According to GW (G0W0@PBE), rock-salt LiBr in Fm-3m (at 3 GPa) has a computed E_gap of 7.57 eV. When LiBr (Fm-3m) at ambient pressure is measured, the band gap is 7.6 eV.

At the hybrid DFT (HSE06) level, Ta2Nb3P5 in P-6m2 shows a computed E_gap of 0.00 eV.

According to GLLB-SC, trigonal MgSnPbBr6 in P312 has a computed E_gap of 3.35 eV.

At the AM05 level, trigonal Ge3S2Se in P-3m1 shows a computed E_gap of 0.00 eV.

At the DFT (PBE) level, β-tritin tetranitride shows a computed E_gap of 0.34 eV. In experiments on Sn3N4 (γ, spinel, Fd-3m), the band gap is 1.6 eV (direct, approximate).

According to DFT (PBEsol), fluorite calcium difluoride has a computed E_gap of 7.29 eV. As measured, it has a band gap of 11.8 eV.

At the HSE06@PBE level, Sr2BiTaO6 in Pmm2 shows a computed E_gap of 2.77 eV.

According to GW (G0W0@PBE), B1 magnesium monoxide has a computed E_gap of 7.15 eV. Experiment gives it a band gap of 7.7 eV (rock salt).

According to DFT (PBEsol), monoclinic ordered MgIn0.5Al1.5O4 in Cm has a computed E_gap of 2.96 eV.

According to LAK, trigonal ordered Hf0.5Zr0.5N in P-3m1 has a computed E_gap of 0.00 eV.

According to DFT (LDA), rhombohedral MgCoO2 in R-3m has a computed E_gap of 0.00 eV.

According to GW (G0W0@PBE), rock-salt magnesium selenide has a computed E_gap of 2.95 eV. In the lab, MgSe (zinc blende, F-43m) shows a band gap of 4.05 eV (300 K).

At the optB88-vdW level, hexagonal Ru5Pt3 in P-6m2 shows a computed E_gap of 0.00 eV.

At the DFT (PBE) level, monoclinic AuSb4 in C2/c shows a computed E_gap of 0.00 eV.

According to DFT (LDA), tetragonal WCrCN in I-4m2 (at 2 GPa) has a computed E_gap of 0.00 eV.

According to vdW-DF-C09, hexagonal MoSSe in P-6m2 has a computed E_gap of 0.70 eV. In the lab, MoSSe (P3m1) shows an optical gap of 1.78 eV (film, 1 layer, 0 K, photoluminescence of the neutral exciton).

At the HSE06@PBE level, tetragonal ordered Zn2Ge0.5Si0.5O4 in I-4 (+3.6% shear strain between [001] and [100]) shows a computed E_gap of 4.20 eV.

At the DFT (r2SCAN) level, monoclinic ordered ScIn0.5Ga0.5O3 in Cm (Cm order with 57% unlike pairs) (remark: doubtful: the cells may differ in a second way, such as a distortion that only some of them made, so their differences needn't come from the stated change) shows a computed E_gap of 3.24 eV.

According to WC, tetragonal ordered Hf0.75Zr0.25O2 in P-4m2 (+3% biaxial strain in the (100) plane, other dimensions held) has a computed E_gap of 4.14 eV.

According to DFT (r2SCAN), a nanosheet of hafnium(IV) sulfide has a computed E_gap of 1.69 eV.

At the DFT (LDA) level, rhombohedral PbZnSSe in R3m shows a computed E_gap of 0.33 eV.

According to rev-vdW-DF2, GaTaSe4 in P2/m (-1.5% uniaxial strain along [001]) has a computed E_gap of 0.00 eV.

At the MS2 level, orthorhombic AuAg2Sn3 in Fmm2 shows a computed E_gap of 0.00 eV.

At the HSE06@PBE level, monoclinic ordered Ge0.125Si0.875C in Pm shows a computed E_gap of 3.06 eV.

At the HSE06@PBE level, CsPbI3 in Pm-3m shows a computed E_gap of 1.57 eV.

According to DFT (r2SCAN), orthorhombic ordered BaFe2S1.5Se1.5 in Amm2 (+1.5% shear strain between [010] and [001]) (remark: doubtful) has a computed E_gap of 0.00 eV.

At the DFT (PBE) level, rhombohedral PbRu2TiO6 in R3 shows a computed E_gap of 0.00 eV.

According to r2SCANh, MgBe4SSe4 in Imm2 has a computed E_gap of 3.46 eV.

At the HSE06@PBE level, monoclinic ZrO2 in P21/c (+2.4% uniaxial strain along [100]) shows a computed E_gap of 5.51 eV. Measurements on unstrained ZrO2 (P21/c) find a band gap of 5.5 eV.

At the PBE0@PBE level, GaAl2P3 in P3m1 shows a computed E_gap of 2.85 eV.

At the WC level, trigonal CoCuSn2 in P-3m1 (-1.5% biaxial strain in the (11-20) plane, other dimensions held) shows a computed E_gap of 0.00 eV.

According to PBE0@PBE, monoclinic SnZnGe2N4 in Cm has a computed E_gap of 1.49 eV.